EuMn2As2 (P-3m1): calculated and measured properties

### Lattice constant a
| source | value | notes |
|---|---|---|
| DFT (PBEsol) | 4.044 Å | calculated |
| experiment | 4.285 Å | trigonal CaAl2Si2-type, 300 K, hexagonal setting, powder XRD |

### Lattice constant c
| source | value | notes |
|---|---|---|
| DFT (PBEsol) | 6.906 Å | calculated |
| experiment | 7.222 Å | trigonal CaAl2Si2-type, 300 K, hexagonal setting, powder XRD |